Simulation summary

Within r2SCAN+D3(BJ)-ATM, Si2N2O [Cmc21, orthorhombic] (biaxial ε∥ = -0.8%, (100) plane) is found to have a cell volume per atom of 12 Å3/atom. As measured, unstrained Si2N2O (Cmc21) has a volume of 11.70 Å³/atom (diffraction).

Sr2AgMg [Amm2] was studied in HSE (remark: doubtful: it relaxed to a cell whose proportions differ from the given one's by over 8%), where its density of states within about 0.2 eV of the Fermi energy equals 0.665 states/eV per atom and its ⟨vF⟩ equals 4.977 10⁵ m/s.

ordered Sr0.5Ca0.5AuGa [P-3m1, trigonal] (under uniaxial strain of +0.75% in the [1-100] direction) was studied in HSE (remark: without LO-TO splitting), where its maximum zone-center phonon frequency (no LO-TO splitting) equals 206 cm^-1.

Within r2SCAN+D3(BJ), 1T-TiTe2 (under uniaxial strain of +1.5% in the [1-100] direction) is found to have a cell parameter a of 3.820 Å, a c-axis lattice parameter of 6.513 Å, a calculated density of 6.172 g/cm^3, an average distance from each atom to its closest neighbor of 2.761 Å, a shortest Te–X distance (X in the first shell) of 2.761 Å and a maximum distance from Te to its first-shell neighbors of 2.773 Å. Experiment gives unstrained TiTe2 (CdI2 type, P-3m1) a = 3.757 Å. Experiment gives unstrained TiTe2 (P-3m1) a density of 6.24 g/cm³.

Within MACE-MPA-0 (machine-learned potential), SnNiF6 [R-3, rhombohedral] (under uniaxial strain of -3% in the [0001] direction) is found to have a cell volume per atom of 14 Å3/atom. Experimentally, unstrained SnNiF6 (R-3) has a volume of 13.18 Å³/atom (diffraction).

CdPbAs2 [P-4m2] was studied in PET-OMAD-S (machine-learned potential), where its shear modulus (VRH average) equals 17.48 GPa, its VRH Young's modulus equals 46.64 GPa, its C11 equals 73.03 GPa, its C12 equals 29.65 GPa, its C13 equals 39.40 GPa and its C33 equals 59.73 GPa.

Within LDA, TiN is found to have a density of states within about 0.4 eV of the Fermi energy of 0.399 states/eV per atom, a shear modulus (VRH average) of 216.2 GPa, a VRH Young's modulus of 529.2 GPa, a C11 of 708.1 GPa, a C12 of 124.6 GPa and a C44 of 176.7 GPa. In the lab, it shows a shear modulus of 173 GPa (Brillouin scattering), a Young's modulus of 350 GPa, a C11 of 625 GPa (cubic), a C12 of 165 GPa (cubic) and a C44 of 170 GPa (cubic).

Within r2SCAN+SOC, ordered Hg0.75Cd0.25S0.25Se0.75 [R3m, rhombohedral] (remark: doubtful: it includes the strain energy of another functional's geometry) is found to have a heat of formation of -0.3 eV/atom.

Within r²SCAN, Ge7Si [Cm] (+4.5% shear strain between [100] and [010]) is found to have a lowest zone-center optical phonon frequency (negative if imaginary) of 66.06 cm^-1.

Ru2Al3 [P-3m1, trigonal] (lattice fixed to that of Al3Ni2) was studied in r²SCAN, where its density of states within about 0.2 eV of the Fermi energy equals 0.250 states/eV per atom.

Cs2H2FCl3 [Fmm2, orthorhombic] (under uniaxial strain of +1.2% in the [100] direction) was studied in r²SCAN, where its cell volume per atom equals 28 Å3/atom.

YCu2ScO4 [P-3m1, trigonal] was studied in PET-OMat-S (machine-learned potential), where its bulk modulus equals 124 GPa.